Simulation summary

## CsNiS2 (space group R-3m)
PET-OMat-S (machine-learned potential) results
ΔEf: -0.41 eV atom⁻¹

## CrB-type NiB
r2SCAN results
atomic volume: 7.9 Å^3/atom
experiment: volume 8.02 Å³/atom (diffraction)

## ZnSiAsP (space group P-4), superlattice with a 2 + 2 repeat
HSE06 results
hole effective mass mh* harmonically averaged over directions: 0.288 m0

## intermetallic CoFeAl4 (space group P4/mmm)
PET-OMat-S (machine-learned potential) results
ΔEf: -0.38 eV atom⁻¹